## rock-salt MgO, (001) surface plane, 16.8 Å thin film
DFT (PBEsol) results
EA: 1.52 eV
lab value: MgO (Fm-3m): electron affinity 1.2 eV

## HfSnS4 in Pc, (010) surface, 18.9 Å film
PBE0@PBE results
EA: 4.96 eV

## CaSrO4 in I422, (100) surface, 9.7 Å film
PBE0@PBE results
EA: 0.68 eV

## Ba2SnO4 in I4/mmm, (001) surface, 13.4 Å film
DFT (PBEsol) results
EA: 1.43 eV

## MoSeTe in No. 160, 2D sheet, 2-layer-thick film
rSCAN results
remark: doubtful
EA: 4.83 eV

## CuPt-ordered In0.5Ga0.5As, (11-20) surface plane, 4.2 Å thin film
DFT (r2SCAN) results
EA: 3.51 eV

## bismuth telluride Bi2Te3, 2D sheet
r²SCAN+D4 results
EA: 4.33 eV

## Bi4O4Cl3Br in Amm2, sheet, 1 layer
hybrid DFT (HSE06) results
EA: 4.49 eV

## PbBrI in No. 156, 2D sheet, 2-layer-thick film
DFT (PBEsol) results
remark: doubtful
EA: 3.67 eV

## PbSeO3 in P21/m, sheet, 3 layers
r²SCAN+rVV10 results
EA: 2.45 eV

## PbSnSSe in No. 160, (11-20) surface plane, 6.3 Å thin film
vdW-DF-cx results
EA: 3.87 eV

## Al3NPAs in Imm2, (010) surface, 3.7 Å film
DFT (r2SCAN) results
EA: 3.50 eV

## c-Si, (111) surface plane, 15.8 Å slab, dangling bonds saturated with H
DFT-LDA results
EA: 4.07 eV

## beta-Ga2O3 in C2/m, (100) surface, 6.0 Å film
DFT (PBE) results
EA: 4.90 eV
lab value: electron affinity 4 eV (single crystal, (100) face, photoemission spectroscopy)

## Sb2Se2Te in No. 166, 2D sheet, 2-layer-thick film
r²SCAN+D4 results
EA: 4.64 eV

## PbSiC2 in P3m1, (11-20) surface, 6.8 Å film
DFT (PBE) results
EA: 4.62 eV

## orthorhombic GeS in Pnma, sheet, 1 layer
rev-vdW-DF2 results
EA: 3.54 eV
lab value: GeS (Pnma): electron affinity 4.11 eV (photoemission ionisation energy minus band gap)

## BAlAsSb in No. 160, (11-20) surface plane, 7.8 Å thin film
DFT (PBEsol) results
EA: 4.42 eV

## zinc-blende GaAs in F-43m, (110) surface, 22.0 Å film
MS2 results
EA: 4.10 eV
lab value: electron affinity 4 eV ((110) face, disordered oxygen-covered surface, in UHV)

## ZnSnBi2 intermetallic in No. 160, (11-20) surface plane, 4.6 Å thin film
DFT (r2SCAN) results
EA: 4.10 eV

## rubidium gallium fluoride RbGaF4, (100) surface slab, ≈7-Å-thick layer with the outermost F substituted by Br, indices in the ordered crystal's lattice basis
DFT-LDA results
remark: doubtful
EA: 3.17 eV

## Ga8Se7S, sheet
DFT (PBEsol) results
EA: 3.84 eV

## Sn3SeTe2 in No. 164, (10-10) surface plane, 7.6 Å thin film
DFT (PBE) results
EA: 4.09 eV

## tin carbide SnC, 2D sheet
DFT (PBEsol) results
EA: 3.48 eV

## GeSiCSn in No. 156, (11-20) surface plane, 7.5 Å thin film
DFT (PBE) results
EA: 4.39 eV

## MoSSe in No. 8, 2D sheet, 4-layer-thick film
PBE+D3(BJ) results
remark: doubtful
EA: 4.24 eV

## gallium telluride GaTe, 2D sheet
DFT (PBEsol) results
EA: 3.53 eV

## ordered Sn0.5Ge0.25Si0.25 in No. 160, (11-20) surface plane, 4.2 Å slab, dangling bonds saturated with H
DFT (r2SCAN) results
EA: 3.17 eV

## ordered Hg0.4Zn0.6S0.8Se0.2 in No. 44, (010) surface plane, 5.9 Å thin film
DFT-LDA results
EA: 4.31 eV

## bismuth selenide Bi2Se3 in No. 62, (100) surface plane, 11.7 Å thin film
r²SCAN+rVV10 results
EA: 4.25 eV

## rock-salt SrTe in Fm-3m, (110) surface, 11.7 Å film
DFT (PBE) results
EA: 2.62 eV
lab value: SrTe (Fm-3m): electron affinity 2.4 eV (temperature dependence of conductivity and thermionic emission)

## Mo3SSe3Te2 in No. 8, 2D sheet, 2-layer-thick film
DFT-LDA results
remark: doubtful
EA: 4.30 eV